DFT results

With DFT (r2SCAN), we obtain for hexagonal Ni₆Ge₂Si (P6̄2m) a volume of 12 Å3/atom.
Calculations on Pd2BiTe (P-6m2) with DFT (r2SCAN) yield a volume of 22 Å3/atom.
Calculations on chalcopyrite ZnSiSb₂ with a fit to the RPA's screening (on r2SCAN's bands) yield a range-separation parameter μ of 1.16 Å⁻¹.
With hybrid DFT (HSE06), we obtain for orthorhombic TlPbPO₄ (Pnma) a calculated E_g of 4.6 eV.
Calculations on orthorhombic Ca₂BeAs₂ (Ibam) with hybrid DFT (HSE06) yield a calculated E_g of 1.3 eV.
Calculations on tetragonal Sr₂MgMoO₆ with r2SCAN+rVV10 yield a calculated E_g of 2.6 eV. When it is measured, the band gap is 2.7 eV (powder, diffuse reflectance).
With DFT (r2SCAN), we obtain for monoclinic HgPtV₂O₈ (C2/m) a total magnetic moment per atom of 0.0 μB per atom.
With hybrid DFT (HSE06), we obtain for Tl3AsS4 (I-43m) a calculated E_g of 2.0 eV. Experiment gives Tl3AsS4 (Pnma) a band gap of 1.8 eV.